r2SCAN+rVV10 predicts that InLiO2 (Pnma) has a compression modulus of 132 GPa.

r2SCAN+rVV10 gives KY2ThSb2Te2 (P63/mmc) a compression modulus of 47 GPa.

r2SCAN+rVV10 predicts that BeWH4CO4 (P63mc) has a compression modulus of 94 GPa.

r²SCAN gives Ti3Bi4O12 (Cc) a compression modulus of 83 GPa.

When VSr2O4 (I4/mmm) is measured, the bulk modulus is 135 GPa (powder, Vinet fit). r2SCAN+U gives K2NiF4-type VSr2O4 a compression modulus of 131 GPa.

r²SCAN gives ScTaAl2 (I4/mmm) a compression modulus of 120 GPa.

r2SCAN+rVV10 gives NbLaO4 (C2/c) a compression modulus of 136 GPa.

r2SCAN+rVV10 gives CsY3In2Se6 (P-1) a compression modulus of 24 GPa.

r²SCAN predicts that Cu5Re2O10 (P-1) has a compression modulus of 26 GPa.

PBEsol gives NbAgO3 (R3c) a compression modulus of 154 GPa.

r²SCAN gives Mg3B4 (R-3m) a compression modulus of 113 GPa.

r²SCAN predicts that Zr5Sc3N8 (R-3m) has a compression modulus of 244 GPa.

r²SCAN predicts that WN2 (P-6m2) has a compression modulus of 376 GPa.

r2SCAN+D4 predicts that V3O7 (P21/c) has a compression modulus of 18 GPa.

r²SCAN predicts that BaYCuSe3 (Cmcm) has a compression modulus of 50 GPa.

r²SCAN predicts that YRh2 (P63/mmc) has a compression modulus of 166 GPa.

r²SCAN predicts that FeSi-type OsSi (nonmagnetic calculation) has a compression modulus of 224 GPa.

r2SCAN+rVV10 gives Al2GeTe2 (P21/m) a compression modulus of 26 GPa.

r²SCAN gives ReBaO4 (Cmcm) a compression modulus of 97 GPa.

r2SCAN+U predicts that Ti5Cu2O11 (P1) has a compression modulus of 89 GPa.

r²SCAN gives Hf6ScN9 (C2/m) a compression modulus of 242 GPa.

r2SCAN+rVV10 gives MgDyCsSe3 (Cmcm) a compression modulus of 27 GPa.

r2SCAN+rVV10 gives SiH2S (Amm2) a compression modulus of 17 GPa.

r²SCAN predicts that RaSnO3 (P63/mmc) has a compression modulus of 132 GPa.